DFT (PBEsol) run on La₂NiO₄ [Cmce] finished: mean atomic volume = 13 Å3/atom [experimental value: volume = 13.39 Å³/atom (diffraction)]
PET-OMAD-S (machine-learned potential) run on Td-WTe₂, isolated sheet, 1L (remark: doubtful: it includes the strain energy of another functional's geometry) finished: E_f = -0.1 eV atom⁻¹
DFT (PBEsol) run on MnCoFe₄Pt₂Pd₂Ni₂ [Pm] finished: average distance from Fe to its 12 nearest neighbors = 2.604 Å, average distance from Pt to its 12 nearest neighbors = 2.625 Å
r2SCAN meta-GGA run on InCu₃O₂ [Ibam], neutral vacant Cu site (site 1 of 2), supercell of 36 atoms finished: mean radial displacement of the defect's first coordination shell (positive outward) = 0.031 Å, largest displacement magnitude among host-lattice atoms = 0.818 Å
HSE06 hybrid DFT run on AgAl₅ [P4/mmm] finished: density of states within about 0.4 eV of the Fermi energy = 0.324 states/eV per atom
HSE06 hybrid DFT run on Li2MgTiO4 [I-4m2] finished: calculated largest energy gap near the Fermi level = 3.476 eV, calculated gap between the highest occupied and lowest unoccupied levels = 3.476 eV
HSE06 hybrid DFT run on barytocalcite Ba₀.₅Ca₀.₅CO₃, (010) surface, thickness t = 10.4 Å finished: surface energy per unit area = 0.7 J/m²
HSE06 hybrid DFT run on CaHg₂ [P6/mmm], (11-20) surface, thickness t = 7.3 Å finished: E_vac − E_F = 3.7 eV
HSEsol run on Pt₅In [C2/m], (100) surface, thickness t = 9.2 Å (remark: doubtful: it includes the strain energy of another functional's geometry) finished: surface energy per unit area = 1.7 J/m²
DFT (PBEsol) run on ZrPtCuAl [F-43m], neutral vacant Cu site, 32-atom cell, chemical potentials of the pure elements finished: E_f = 0.2 eV
r2SCAN+SOC run on Zn₆S₅Se [P31m], (10-10) surface, thickness t = 17.2 Å finished: electron affinity χ = 3.5 eV
AM05 run on Zr₄PtGa [P4/mcc], (101) surface, thickness t = 8.4 Å finished: E_vac − E_F = 3.2 eV
r2SCAN+SOC run on Ca3Pt4Zn7 [P-1] finished: density of states within about 0.4 eV of the Fermi energy = 0.366 states/eV per atom
BEEF-vdW run on Nb₅Al [Cmmm], (010) surface, thickness t = 6.8 Å (remark: doubtful: it includes the strain energy of another functional's geometry) finished: surface energy per unit area = 2.6 J/m²
r2SCAN meta-GGA run on LaTiGe₃ [P6₃/mmc], neutral B at an interstitial site, 30-atom cell, chemical potentials of the pure elements finished: E_f = 2.7 eV
PET-OMAD-S (machine-learned potential) run on Ga7P4As3 [Imm2], Al substituting for Ga (next to 3 As and 1 P), 1 in 14 finished: substitution energy E_sub = -0.2 eV
optPBE-vdW run on ordered TaPtSi₀.₇₅Ge₀.₂₅ [Pm] (remark: doubtful: it includes the strain energy of another functional's geometry) finished: E_f = -0.5 eV atom⁻¹
r2SCAN meta-GGA run on YAuSi [P-62m], (10-10) surface, thickness t = 6.0 Å finished: average distance from each atom to its closest neighbor = 2.700 Å, distance between the top and bottom atomic planes of the slab = 4.860 Å, separation of the closest pair of atoms = 2.577 Å
HSE06 hybrid DFT run on LaPdAuIn [R3m], (11-20) surface, thickness t = 9.4 Å finished: calculated E_gap = 0.0 eV
HSE06 hybrid DFT run on Ba3Mg2 [P4/mmm], (110) surface, 6.0 Å film finished: density of states within about 0.2 eV of the Fermi energy = 1.097 states/eV per atom
optB88-vdW run on Hf₂SnS₆ [P-31m], isolated sheet, 3 monolayers finished: IP = 7.0 eV
r2SCAN meta-GGA run on LaZr₂NbO₈ [I-4], neutral Li at an interstitial site, supercell of 24 atoms finished: largest displacement magnitude among host-lattice atoms = 0.223 Å
OFR2 run on half-Heusler NbIrGe [F-43m], neutral Ge-on-Nb antisite, 24-atom cell (remark: doubtful: the moment doesn't fit the electron count, so bands are partly filled on this k-mesh) finished: cell spin magnetic moment = 0.855 Bohr magnetons, largest on-site spin moment = 0.052 Bohr magnetons
r2SCAN meta-GGA run on CaRhSi [P4/nmm] finished: density of states within about 0.2 eV of the Fermi energy = 0.451 states/eV per atom
HSE06 hybrid DFT run on Cd4Hg3Se3Te4 [Cm], neutral Se vacancy (site 2 of 3), 42-atom cell, from the pure elements (remark: doubtful: it includes the strain energy of another functional's geometry) finished: E_f = 2.3 eV
r2SCAN+D3(BJ) run on VMo2TaS8 [P3m1], neutral S vacancy (site 6 of 8), 36-atom cell finished: density of states within about 0.4 eV of the Fermi energy = 0.229 states/eV per atom, largest on-site spin moment = 0.973 Bohr magnetons
vdW-DF-cx run on stannite-type Cu₂ZnGeTe₄, Co substituting for Ge, 1 out of 4 (remark: doubtful: the moment doesn't fit the electron count, so bands are partly filled on this k-mesh) finished: cell spin magnetic moment = 2.111 Bohr magnetons, largest on-site spin moment = 1.786 Bohr magnetons
SevenNet-0 (machine-learned potential) run on Cs2IrFCl5 [I4mm] (remark: without LO-TO splitting) finished: highest-frequency Γ mode without LO–TO splitting = 470 cm⁻¹
DFT (PBEsol) run on SmCo2Ge2 [I4/mmm], (101) surface, 11.0 Å film finished: net magnetic moment μ = 1.1 μB per atom
DFT (PBEsol) run on La2Pd4GaAs3 [C222], Ag substituting for Pd (site 3 of 3), 1 in 12 finished: substitution energy E_sub = 1.3 eV
r2SCAN+D4 run on NaBeP [P63/mmc], (11-20) surface, 9.2 Å film finished: IP = 4.9 eV
r2SCAN meta-GGA run on MnGeTe₃ [R-3], isolated sheet, 2 monolayers finished: calculated E_gap = 0.0 eV